CsLi₂Sb [R3̄m, no. 166] by AM05 -> harmonic mean of the directional hole effective masses 0.312 mₑ
H [Pa3̄, no. 205], pressure: 1 GPa by r2SCAN+D3(BJ) (remark: without LO-TO splitting) -> highest Γ-point phonon frequency 4409 1/cm; vs lab value: H2 (P63/mmc) at ambient pressure: highest zone-centre phonon 4150 cm⁻¹ (coherent Raman spectroscopy of the Q1(0) vibron)
AuCuIn₄ [I422, no. 97] by DFT (PBEsol) -> V/N 20.4 Å³/atom
GeSc₂Si₃ [R3̄m, no. 166] by HISS -> calculated electronic band gap 0.00 eV
HfTiSi [I4/mmm] by DFT (LDA) -> N(E) within ~0.2 eV of E_F 0.807 states/eV per atom, structural energy difference relative to the P6̄2m form 19.39 meV/atom
Ba2IrPdO6 [Fm-3m] by PBEsol+U (remark: not the ground state; doubtful: a missing or small moment may come from starting with too little spin, or none) -> magnetic moment per atom 0.00 μB/atom
CoPt₄ [I4/m, no. 87] by hybrid DFT (HSE06) -> V/N 14.8 Å³/atom
AgCdInS3 [Cm] by PET-OMat-S (machine-learned potential) -> ΔE_f -0.50 eV atom⁻¹
Ga₂Zr [P6/mmm, no. 191] by DFT (PBEsol) -> lattice constant a 4.082 Å, unit-cell edge length c 3.592 Å, density 7.389 g/cm^3, average nearest-neighbor distance ⟨d_NN⟩ 2.559 Å
AsLa₂P₄Sc₃ [Imm2, no. 44] by DFT (r2SCAN) -> lattice constant a 3.999 Å, length of lattice vector b 5.736 Å, unit-cell edge length c 20.00 Å, density 4.427 g/cm^3, average nearest-neighbor distance ⟨d_NN⟩ 2.780 Å, smallest first-neighbour distance of arsenic 2.719 Å
AgIn2PS2 [I-4m2] by DFT (PBEsol) -> bulk elastic modulus 64 GPa
SnPb [P4/mmm] by WC -> N(E) within ~0.4 eV of E_F 0.480 states/eV per atom
AlAs₂In₅Sb₄ [P3m1, no. 156] by DFT (PBEsol) -> G_VRH 22.50 GPa, polycrystalline Young's modulus (Hill) 58.34 GPa, elastic tensor component C11 81.38 GPa, elastic tensor component C12 33.52 GPa, elastic tensor component C13 27.89 GPa, elastic tensor component C33 88.91 GPa
AuBaGaSr [R3m, no. 160] by DFT (PBEsol) -> lowest q = 0 optical phonon frequency ν_opt (minus sign if imaginary) 64.31 1/cm, e-ph resistivity at 300 K (I ∥ ab) 56.65 micro-ohm cm, ρ_c (phonon-limited, 300 K) 70.06 micro-ohm cm, dimensionless electron–phonon coupling λ_el-ph 0.281, electron mean free path at 300 K 7.314 nm
AuBaH₃ [R3m, no. 160] by DFT (r2SCAN) -> V/N 16.3 Å³/atom
CdS₂Te₃Zn₄ [Cm, no. 8] by PET-MAD-S 1.6 (machine-learned potential) -> V/N 25.9 Å³/atom
Cl₆Cs₂GaLi [Fm3̄m, no. 225], pressure: 1 GPa by DFT (PBEsol) (remark: without LO-TO splitting) -> highest Γ-point phonon frequency 287 1/cm
Al₄Rh₅W [P4/mmm, no. 123] by OFR2 -> N(E) within ~0.2 eV of E_F 0.287 states/eV per atom
AsSeCl [P3m1] by rVV10 -> calculated min. direct gap 1.003 eV
Be₂CuGaTe₄ [I4̄2m, no. 121] by hybrid DFT (HSE06) -> conduction-band effective mass 0.33 mₑ
Cu₂MgZn₄ [I4/mmm, no. 139] by DFT (LDA) -> N(E) within ~0.2 eV of E_F 0.306 states/eV per atom
AlBa₂In₃O₈ [P3, no. 143] by hybrid DFT (HSE06) (remark: doubtful: it includes the strain energy of another functional's geometry) -> mixing energy relative to BaAl₂O₄ and BaIn₂O₄ in the P6322 structure 11.95 meV/atom
AsCsMg₄P₂ [P4/mmm, no. 123] by optB88-vdW -> V/N 26.0 Å³/atom
Hf₂IrPd [Fm3̄m, no. 225] by r2SCAN+rVV10 -> ΔE_f -0.87 eV atom⁻¹
FSY [Pnma, no. 62] by PET-OMat-S+D3(BJ) (machine-learned potential) -> Tr(κ_L)/3 at 300 K 6.313 W/(m·K), isotropic average of the lattice thermal conductivity tensor at 300 K in the absence of isotopic disorder 6.321 W/(m·K)
InGaAlAs3 [Pmm2] by PET-OMat-S (machine-learned potential) -> lowest q = 0 optical phonon frequency ν_opt (minus sign if imaginary) 44.99 1/cm, Tr(κ_L)/3 at 300 K 14.76 W/(m·K), isotropic average of the lattice thermal conductivity tensor at 300 K in the absence of isotopic disorder 14.83 W/(m·K)
TiPdNiGa [F-43m] by HSE12s -> calculated electronic band gap 0.00 eV
Ni2AuIn3 [Cmmm] by HISS -> calculated electronic band gap 0.00 eV
CoMnNi₄ [Pmm2, no. 25] by DFT (PBEsol) -> bulk elastic modulus 179 GPa
CaO [Cmcm, no. 63] by DFT (LDA) -> calculated electronic band gap 3.52 eV; vs lab value: CaO (Fm-3m): band gap 6.9 eV (direct, from optical data)
IrO₄Ru [P4̄2₁m, no. 113], m/n superlattice, m = 2, n = 2 by DFT (LDA) -> ΔE_f -1.40 eV atom⁻¹
Ag₂La₄O [I4/mmm, no. 139] by hybrid DFT (HSE06) -> bulk elastic modulus 59 GPa